Compound & Space group & Theory & Volume [Å³ per atom] & expt. \\
\hline
beryllium zirconium iodide BeZr$_{6}$I$_{12}$ & R-3, No. 148 & r2SCAN+rVV10 & 32.8 & - \\
lanthanum lutetium oxide LaLu$_{3}$O$_{6}$ & P2$_{1}$/m, No. 11 & r²SCAN & 13.9 & - \\
Eu-Pd-Pb compound EuPdPb & Pnma, No. 62 & GGA-PBE & 25.3 & - \\
Sc-Ni-Bi compound Sc$_{4}$Ni$_{5}$Bi$_{4}$ & P-43m, No. 215 & GGA-PBE & 19.3 & - \\
boron oxide & Cc, No. 9 & r²SCAN & 11.7 & B2O3 (P3121): volume = 9.05 Å³/atom (diffraction) \\
rubidium silver fluoride Rb$_{2}$Ag$_{2}$F$_{13}$ & C2, No. 5 & r²SCAN & 16.4 & - \\
NaAs$_{2}$F$_{7}$ & Pmmn, No. 59 & r2SCAN+rVV10 & 13.7 & - \\
Y$_{2}$NCl$_{3}$ & C2/m, No. 12 & GGA-PBE & 25.1 & volume = 21.86 Å³/atom (diffraction) \\